Simulation summary

Crystal & Space group & System & Functional & Remark & Result & experiment \\
\hline
delta-titanium hydride & #225 & (1 1 1) surface plane, t$_{film}$ = 17.9 Å & GGA-PBE & - & calculated band gap 0.0 eV & bulk TiH2 (Fm-3m): band gap 0 eV (metallic, no gap) \\
SrSi2 & P4332 & - & GGA-PBEsol & - & lattice constant a 6.498 Å & a = 6.515 Å (diffraction) \\
TiSiO4 & Cmmm & (010) surface, 12.6 Å film & PET-OMAD-S (machine-learned potential) & - & surface energy 1.0 J/m2 & - \\
rhombohedral silver copper bromide (AgCuBr$_2$) & #160 & (11$\bar{2}$0) surface plane, t$_{film}$ = 8.4 Å & GGA-PBE & - & ionization energy 5.2 eV & - \\
orthorhombic Mo$_4$IrPt$_3$ intermetallic & #25 & - & PET-MAD-S 1.6 (machine-learned potential) & - & bulk modulus 251 GPa & - \\
monoclinic CSi$_3$ & #6 & - & GGA-PBEsol & - & density of states within about 0.4 eV of the Fermi level 0.187 states/eV per atom & - \\
trigonal Ga$_2$TeSe & #164 & two-dimensional structure, 1 monolayer & PBE+D3 & - & calculated band gap 1.2 eV & GaTe0.5Se0.5 (alloy, monoclinic, C2/m): band gap 1.8 eV (nanostructure, photoluminescence) \\
GaAl6As7 & Cm & neutral As vacancy (site 6 of 7), 42-atom cell & PBE+D4 & - & calculated gap between filled and empty levels 0.000 eV & - \\
orthorhombic cesium rubidium oxide (CsRbO$_2$) & #44 & (1 0 0) surface plane, t$_{film}$ = 10.5 Å & SevenNet-0 (machine-learned potential) & - & surface energy 0.3 J/m2 & - \\
R-Nb2O5 & C2/m & (100) surface, 6.5 Å film & revPBE & - & surface energy 0.6 J/m2 & - \\
orthorhombic cadmium mercury zinc sulfide (CdHg$_2$ZnS$_4$) & #38 & neutral Cu interstitial defect, 32-atom cell, chemical potentials of the pure elements & PET-OMAD-S (machine-learned potential) & - & defect formation energy 0.8 eV & - \\
wolframite InTaO4 & P2/c & (001) surface, 5.2 Å film & HSE06@PBE & - & calculated band gap 4.5 eV & - \\
NaLi3S2 & Fd-3m & neutral F interstitial, 24-atom cell, from the pure elements & GGA-PBEsol & doubtful: it includes the strain energy of another functional's geometry & defect formation energy -1.9 eV & - \\
alpha-arsenic telluride & - & (1 0 0) surface plane, t$_{film}$ = 20.9 Å & GGA-PBE & - & surface energy 0.0 J/m2 & - \\
orthorhombic NbWCSi & #25 & As on the Si site, sublattice concentration 1/8 & GGA-PBE & doubtful: it includes the strain energy of another functional's geometry & substitution energy 0.1 eV & - \\
MnP & Pnma & - & SevenNet-0 (machine-learned potential) & - & volume 12 Å³/atom & volume 12.34 Å³/atom (diffraction) \\
monoclinic hafnium titanium silicide (HfTi$_3$Si$_4$) & #6 & Ge on the Si site (site 4 of 4), 6.25% Ge doping & GGA-PBE & - & lattice constant a 5.093 Å; lattice constant b 3.689 Å; lattice constant c 6.664 Å; mean distance from the doped site to its 9 nearest neighbours 2.651 Å; change in volume per atom 0.503 % & - \\
cubic TaNbCo$_4$ intermetallic & #216 & Mo on the Nb site, sublattice concentration 1/4 & GGA-PBEsol & - & lattice constant a 6.625 Å; mean distance from the doped site to its 16 nearest neighbours 2.759 Å; change in volume per atom -0.610 % & - \\
rock-salt titanium nitride & #225 & (1 1 0) surface plane, t$_{film}$ = 9.0 Å & MS2 & - & work function 3.0 eV & TiN (Fm-3m): work function 4.5 eV (approximate value) \\
ZnCd3Te2Se2 & Cmm2 & - & Stillinger-Weber (force field) & - & volume 29 Å³/atom & - \\
hexagonal close-packed zinc & - & (0001) surface plane, t$_{film}$ = 7.4 Å & GGA-PBE & - & density of states within about 0.2 eV of the Fermi level 0.206 states/eV per atom & - \\
tetragonal Be$_{12}$Pt intermetallic & #139 & neutral Be monovacancy (site 1 of 3), 52 atoms per supercell & GGA-PBE & - & mean outward shift of the defect site's first shell of neighbours -0.009 Å; largest shift of a host atom 0.319 Å & - \\
CsTaTe3 & P63/mmc & (10-10) surface, 13.8 Å film & r²SCAN & - & density of states within about 0.2 eV of the Fermi level 0.340 states/eV per atom & - \\
monoclinic indium gallium aluminum arsenide (In$_2$Ga$_3$AlAs$_6$) & #8 & - & GGA-PBEsol & - & energy of formation -0.3 eV/atom & - \\
rhombohedral yttrium indium nitride (Y$_3$InN$_4$) & #166 & Cd on the Y site (site 1 of 2), sublattice concentration 1/12 & GGA-PBEsol & doubtful: the moment doesn't fit the electron count, so bands are partly filled on this k-mesh & net spin moment of the cell 0.531 μB; largest spin moment on one atom 0.052 μB & - \\
hexagonal LaHg$_2$ intermetallic & #191 & neutral Hg monovacancy, 36 atoms per supercell & r²SCAN & - & density of states within about 0.4 eV of the Fermi level 0.688 states/eV per atom & - \\
Ba$_4$Sr intermetallic & - & thin (100)-oriented layer, t$_{film}$ ≈ 11 Å, surface ∥ parent {210}_cubic, outermost Ba → Cs & GGA-PBEsol & - & density of states within about 0.2 eV of the Fermi level 1.430 states/eV per atom & - \\
orthorhombic Au$_2$AgSn intermetallic & #63 & (0 0 1) surface plane, t$_{film}$ = 7.4 Å & LDA & doubtful: it includes the strain energy of another functional's geometry & surface energy 1.0 J/m2 & - \\
ordered HfS0.5Se0.5Te & Cm & point defect Cl_S (site 2 of 2), 1 in 4 & PBE+D3(BJ) & - & lattice constant a 26.36 Å; lattice constant b 3.765 Å; lattice constant c 6.510 Å; mean distance from the doped site to its 3 nearest neighbours 2.652 Å; change in volume per atom 0.140 % & - \\
HfTiSn2O8 & Imm2 & - & HSE & doubtful: it includes the strain energy of another functional's geometry & energy of mixing from HfTi3O8 and HfSn3O8 in the Immm structure 24.76 meV/atom & - \\
monoclinic yttrium gallium aluminum nitride (Y$_2$GaAlN$_4$) & #8 & (0 1 0) surface plane, t$_{film}$ = 5.2 Å & GGA-PBEsol & - & surface energy 1.1 J/m2 & - \\
tetragonal GeSc$_2$Te$_4$ & #119 & (1 0 0) surface plane, t$_{film}$ = 8.9 Å & GGA-PBEsol & - & ionization energy 4.8 eV & - \\